DFT results

[DFT (r2SCAN)] InGa2Si3S3 in C2/m: volume = 23 Å³ per atom
[r2SCAN+rVV10] In4Sn in P21/m: volume = 27 Å³ per atom
[DFT (r2SCAN)] FeTeS in P2_13: volume = 17 Å³ per atom
[r2SCAN+rVV10] Rb2PbCr2O8 in R-3m: volume = 16 Å³ per atom
[DFT (r2SCAN)] Ba2AgF7 in C2/m: volume = 17 Å³ per atom
[DFT (r2SCAN)] Li5Pt3Sb3 in P63/mmc: volume = 18 Å³ per atom
[r2SCAN+rVV10] Ca3SbI3 in Pm-3m: volume = 36 Å³ per atom
[DFT (r2SCAN)] TaNbSn in I4mm: volume = 19 Å³ per atom
[DFT (r2SCAN)] Ca3Hg2 in P4/mbm: volume = 30 Å³ per atom
[optB86b-vdW] Al3PS3 in Cm: volume = 21 Å³ per atom
[DFT (r2SCAN)] K2Na3LiSb2 in P-4m2: volume = 27 Å³ per atom
[hybrid DFT (HSE06)] beta-GaSe in P63/mmc: volume = 27 Å³ per atom [observed: volume 24.24 Å³/atom (diffraction)]
[r2SCAN+rVV10] ReFeP in Pnma: volume = 12 Å³ per atom
[DFT (r2SCAN)] Lu2In4O9 in P-3c1: volume = 13 Å³ per atom
[DFT (r2SCAN)] Ac3GaN in Pnma: volume = 29 Å³ per atom
[r2SCAN+rVV10] Ag2HgF4 in P4_32_12: volume = 14 Å³ per atom